{"formula": "Mo₃Ag", "sg": "Pm-3n", "xc": "GGA-PBEsol", "resistivity at 300 K [μΩ cm]": 31.6}
{"formula": "rock-salt strontium sulfide", "sg": "Fm-3m", "xc": "GW (G₀W₀@PBE)", "calculated smallest direct gap [eV]": 4.409, "expt.": "smallest direct gap 4.83 eV (NaCl type, single crystal, 2 K, direct gap at X point)"}
{"formula": "BN", "sg": "F-43m", "xc": "PET-OMAD-S (machine-learned potential)", "remark": "without LO-TO splitting", "top optical phonon [cm⁻¹]": 1026, "expt.": "highest zone-centre phonon 1056 cm⁻¹ (zinc blende (cubic), Raman scattering)"}
{"formula": "VZrC2", "sg": "R-3m", "xc": "GGA-PBEsol", "volume [Å³ per atom]": 10.6}
{"formula": "L21 TiCu₂Al", "xc": "GGA-PBEsol", "density of states within about 0.2 eV of the Fermi level [states/eV per atom]": 0.431, "mean Fermi velocity [10⁵ m/s]": 4.873, "shear modulus (Hill average) [GPa]": 64.21, "Young's modulus (Hill average) [GPa]": 168.3, "elastic constant C11 [GPa]": 186.5, "elastic constant C12 [GPa]": 129.3}
{"formula": "cubic magnesium silicide", "case": "under biaxial strain of -2.25% in the (001) plane", "xc": "PBEsol+D3(BJ)", "energy relative to the unstrained cell [meV/atom]": 10.16, "mean in-plane stress, positive in tension [GPa]": -3.601}
{"formula": "WMo₂Ru", "sg": "Fm-3m", "xc": "PET-OMAD-S (machine-learned potential)", "energy of formation [eV per atom]": 0.17}
{"formula": "B2 ruthenium aluminide", "xc": "PW91", "elastic Debye temperature [K]": 510.3}